DFT results

With GGA-PBEsol, we obtain for wurtzite-type GaN with boron substituted on 6.25% of the cation sites (unstressed, disorder represented by a single Ga₄₅B₃N₄₈ quasirandom cell) (remark: not checked against measurements) an a-axis lattice parameter of 3.142 Å and a c-axis length of 5.124 Å.
With RPBE, we obtain for antifluorite diiridium phosphide (remark: the lattice has imaginary phonons at 295 K in one or more functionals) an a-axis length of 5.6095 Å. In the lab, it shows a = 5.535 Å (antifluorite).
With r²SCAN, we obtain for C54 titanium digermanide (Fddd, no. 70) (a < b < c axis setting) an a-axis length of 5.0338 Å, a cell parameter along the b axis of 8.6211 Å and a unit cell dimension c of 8.747 Å. Experimentally, it has a = 8.618, b = 5.037, c = 8.796 Å (powder XRD, on the paper's own axes).
With r²SCAN, we obtain for (Mg, Mo)-codoped w-AlN with Mg on 37.5% and Mo on 12.5% of cation sites (unstressed, disorder represented by a single Al₂₄Mg₁₈Mo₆N₄₈ quasirandom cell) (remark: not checked against measurements; an electronic state is unsure) an a-axis lattice parameter of 3.267 Å and a c-axis length of 5.026 Å.
With r²SCAN, we obtain for wurtzite GaN with Sc on 8.33% of the cation sites ((0001) film at -1% biaxial strain, one quasi-random Ga44Sc4N48 cell) (remark: not checked against measurements) an a-axis lattice parameter of 3.180 Å and a c-axis length of 5.230 Å.
Calculations on TiOsSi (titanium osmium silicide) (Ima2, no. 46) (lattice parameters ordered b > a > c) with r²SCAN yield an a-axis length of 7.090 Å, a cell parameter along the b axis of 11.163 Å and a unit cell dimension c of 6.472 Å.
Calculations on Ba-doped SrTiO₃ perovskite (1 Ba replacing Sr per 4 f.u.) ((111) film at 0% biaxial strain, space group Pm, pseudocubic axes a ≤ b ≤ c) with r2SCAN+rVV10 (remark: not checked against measurements; for one orientation of the dopants) yield a cell length a of 3.919 Å, a unit-cell edge length b of 3.927 Å, a cell length c of 3.927 Å, a formula-unit volume of 60.42 Å3, a mean interoctahedral B–X–B bond angle of 175.3 degrees and a maximum angular distortion of the unit cell from 90° of 0.1 degrees.
Calculations on layered hexagonal (held flat) Al0.75Sc0.25N with O on 6.25% of the anion sites and compensating vacancies on 2.08% of the cation sites (stress-free, one quasi-random Al35Sc12N45O3 cell) with r2SCAN+rVV10 (remark: not checked against measurements) yield an a-axis lattice parameter of 3.396 Å and a c-axis length of 4.237 Å.
Calculations on layered hexagonal (held flat) GaN with Zn on 12.5% of the cation sites and Ti on 12.5% of the cation sites (stress-free, one quasi-random Ga36Zn6Ti6N48 cell) with r²SCAN (remark: not checked against measurements) yield an a-axis lattice parameter of 3.332 Å and a c-axis length of 4.684 Å.
Calculations on rock salt AlN with Y on 25% of the cation sites (stress-free, one quasi-random Al36Y12N48 cell) with GGA-PBEsol (remark: not checked against measurements) yield an a-axis lattice parameter of 4.321 Å.
Calculations on YNi₄B (yttrium nickel boride) (P6/mmm, no. 191) with r²SCAN yield an a-axis length of 4.944 Å and a unit cell dimension c of 6.886 Å.
With LDA, we obtain for (Ca, Ta)-codoped w-GaN with Ca on 25% and Ta on 12.5% of cation sites (unstressed, disorder represented by a single Ga₃₀Ca₁₂Ta₆N₄₈ quasirandom cell) (remark: not checked against measurements) an a-axis lattice parameter of 3.326 Å and a c-axis length of 5.338 Å.
Calculations on cubic zinc-blende GaN with 16.7% of the cations substituted by Ca and 16.7% by Ge (unstressed, disorder represented by a single Ga₃₂Ca₈Ge₈N₄₈ quasirandom cell) with r2SCAN+rVV10 (remark: not checked against measurements) yield an a-axis lattice parameter of 4.599 Å.
Calculations on Hf-doped layered hexagonal AlN with charge-compensating cation vacancies (Hf on 6.25%, vacancies on 2.08% of cation sites), layers held flat (unstressed, disorder represented by a single Al₄₄Hf₃N₄₈ quasirandom cell) with r²SCAN (remark: not checked against measurements) yield an a-axis lattice parameter of 3.319 Å and a c-axis length of 4.213 Å.
Calculations on KCu₄S₃ (potassium copper sulfide) (P4/mmm, no. 123) with r²SCAN yield an a-axis length of 3.854 Å and a unit cell dimension c of 9.307 Å. When it is measured, a = 3.908, c = 9.28 Å (KCu4S3 type, single crystal, X-ray diffraction).
With GGA-PBEsol, we obtain for polar o-Hf₀.₅Zr₀.₅O₂ co-doped on the cation sublattice with Al (12.5%) and Ta (12.5%) (unstressed, disorder represented by a single Hf₁₂Zr₁₂Al₄Ta₄O₆₄ quasirandom cell) (remark: not checked against measurements) an a-axis lattice parameter of 5.270 Å, a cell parameter b of 4.955 Å and a c-axis length of 5.017 Å.